Simulation summary

Within r²SCAN+U, Be2CrNaO4 in R-3m is found to have a formation enthalpy of -2.56 eV per atom.
Within r2SCAN, CrCs6FeS6 in Cm is found to have a volume of 35.0 Å³/atom.
Within r²SCAN+rVV10, germanium(IV) fluoride (GeF4) in I-43m is found to have a formation enthalpy of -2.54 eV per atom.
Within r2SCAN, Au2Sr in P6/mmm is found to have a volume of 25.4 Å³/atom. Measurements on Au2Sr (Imma) find a volume of 24.15 Å³/atom (diffraction).
Al7Fe4Mn3Pt6 in P4mm was studied in r2SCAN, where its net magnetic moment μ equals 0.22 μ_B/atom.
Within r2SCAN, AgMg7 in Im-3m is found to have a formation enthalpy of -0.01 eV per atom.
Ba2O6ScW in I4/mmm was studied in r²SCAN+U, where its modulus of elasticity in shear equals 84.4 GPa and its elastic modulus (E) equals 216 GPa.
CoFeLu in Imma (transition: Curie) was studied in PBE linear response, mean field, where its mean-field T_C from linear-response exchange parameters equals 1253 K.
B2O6PbSn in R-3 was studied in r²SCAN+U, where its net magnetic moment μ equals 0.00 μ_B/atom.
Within r²SCAN+U, Rb2Li3Mn3O8 in P222 is found to have a volume of 16.8 Å³/atom.
Cs5Cd2F9 in I4/mmm was studied in r2SCAN, where its formation enthalpy equals -2.79 eV per atom.
Within r2SCAN, BeC2ReW in R-3m is found to have a net magnetic moment μ of 0.00 μ_B/atom.